Calculated properties

Within rev-vdW-DF2, S4SnZr [P-3m1, no. 164] is found to have an effective mass of electrons of 0.48 mₑ. AgLi2Pb [F-43m, no. 216] was studied in rev-vdW-DF2 (remark: without LO-TO splitting), where its highest Γ-point phonon frequency equals 296 cm-1. Within PBEsol, In2BP2As [I-4m2] is found to have a min. optical phonon freq. at Γ (imag. as negative) of 41.33 cm-1. B2O7PbSc2 [R32, no. 155] (ε_[0001] = -2%, uniaxial) was studied in mBJ, where its calculated minimum direct band gap equals 5.806 eV. Within PBEsol, CrSe3Th [Cmcm, no. 63] is found to have a DOS near E_F (about ±0.2 eV) of 0.554 states/eV per atom, a spin polarization near the Fermi level of 58.17 % and a maximum local spin moment of 2.959 Bohr magnetons. alpha-cristobalite SiO2 [P41212] was studied in GW (G0W0 from PBE), where its calculated E_g equals 8.71 eV. In the lab, SiO2 (hexagonal, P3121) shows a band gap of 8.9 eV (direct). SrZn2P2 [P-3m1] was studied in HSE06, where its calculated E_g equals 1.49 eV. Experimentally, it has a band gap of 1.7 eV (powder, diffuse reflectance). Within B3LYP, BaO2STi [P4/mmm, no. 123] is found to have a calculated E_g of 1.85 eV. Au7InO4 [C2/m, no. 12] was studied in PBEsol0, where its calculated E_g equals 1.98 eV. Within HSE06, BiNa2O6P [R-3, no. 148] is found to have a calculated E_g of 1.60 eV. Within PET-OMat-S (machine-learned potential), HfO8Zr3 [Pmm2, no. 25] ((100) plane strained biaxially by +2.4%) is found to have a strain energy of 9.643 meV atom⁻¹ and a half-trace of the in-plane stress tensor (compression negative) of 5.113 GPa. AlAs2In4N3 [R3m, no. 160] was studied in LAK, where its DOS near E_F (about ±0.2 eV) equals 0.078 states/eV per atom. F4LiTl [R-3m, no. 166] was studied in SevenNet-0 (machine-learned potential), where its E_f equals -2.11 eV per atom. Within r²SCAN+D3(BJ), Se [P21/c, no. 14] is found to have a volume of 30.5 Å3/atom. In the lab, it shows a volume of 28.47 Å³/atom (173 K, diffraction). Within r²SCAN, Al2BeCSi [P3m1, no. 156] (under 3 GPa) is found to have an a-axis lattice constant of 3.551 Å, a lattice parameter c of 6.485 Å, a volumetric mass density of 2.417 g/cm^3 and an avg. NN distance r_NN of 2.006 Å. GaN6Sc5 [P4/mmm, no. 123] was studied in r²SCAN, where its volume equals 11.2 Å3/atom. cubic MoO3Sr [Pm-3m, no. 221] was studied in PBE, where its DOS near E_F (about ±0.2 eV) equals 0.374 states/eV per atom. Ge5Si3Sn2 [I-4m2, no. 119] was studied in rSCAN, where its reciprocal of the direction-averaged inverse hole effective mass equals 0.088 mₑ. Within revPBE, KLaHf2Se6 [P4/mmm] is found to have a min. optical phonon freq. at Γ (imag. as negative) of -80.76 cm-1. Co2Cu4Pt [R3m, no. 160] ((0001) plane strained biaxially by -3.6%) was studied in PBEsol, where its volume equals 11.3 Å3/atom. Within PW91, CdSe6Zn5 [P3m1, no. 156] is found to have a volume of 24.9 Å3/atom. Within PET-OMAD-S (machine-learned potential), Cl6CuK2La [Fm-3m, no. 225] (under 8 GPa) is found to have a volume of 23.6 Å3/atom. Ca3F3P [Pm-3m, no. 221] was studied in PBEsol, where its elastic stiffness coefficient c44 equals 28.29 GPa, its ν_VRH equals 0.216, its longitudinal sound velocity v_l (polycrystalline) equals 6.367 km s⁻¹, its polycrystalline shear wave velocity equals 3.833 km s⁻¹ and its Debye temperature derived from elastic moduli equals 461.7 K. Within vdW-DF-cx, KTaO3 [Cmcm] (remark: doubtful: it includes the strain energy of another functional's geometry) is found to have an E − E(Pnma) of 14.22 meV atom⁻¹. Within rev-vdW-DF2, Ga2Ge2Te5 [P-3m1, no. 164] is found to have a volumetric mass density of 6.271 g/cm^3, an avg. NN distance r_NN of 2.841 Å, an a-axis lattice constant of 4.121 Å, a lattice parameter c of 16.61 Å and an average Ga-site bond length (6 nearest neighbors) of 2.919 Å. FeNbSb [F-43m, no. 216] (shear strain of +6.75% between the [001] and [110] directions) was studied in PBEsol+U, where its calculated E_g equals 0.44 eV. Measurements on unstrained FeNbSb (F-43m) find a band gap of 0.41 eV (room-temperature FTIR reflectance). CoGe2Ni3Si2 [P4mm, no. 99] (ε_[001] = +1.6%, uniaxial) was studied in PBE+rVV10L, where its calculated E_g equals 0.00 eV. Within PBEsol, CsCl-type TiZn is found to have a volumetric mass density of 6.313 g/cm^3, an avg. NN distance r_NN of 2.685 Å, an a-axis lattice constant of 3.100 Å and an average Zn-site bond length (8 nearest neighbors) of 2.685 Å. Experiment gives it a = 3.146 Å (B2 (CsCl type)). Within vdW-DF, CSiTaZr [R3m, no. 160] (remark: doubtful: it includes the strain energy of another functional's geometry) is found to have an E_f of -0.55 eV per atom. Within PBE, As3ClI2Sn6 [C2/m, no. 12] (under 1.5 GPa) is found to have a volume of 29.4 Å3/atom. Within PBEsol, rutile-type F2Ni is found to have a maximum local spin moment of 1.614 Bohr magnetons. Experimentally, it has an ordered moment of 2 μB (tetragonal, for Ni, 23 K). MgNd [P4/mmm] (-2% biaxial strain in the (001) plane) was studied in PET-OMat-S (machine-learned potential), where its volume equals 29.1 Å3/atom. In experiments on unstrained MgNd (Pm-3m), the volume is 28.96 Å³/atom (diffraction).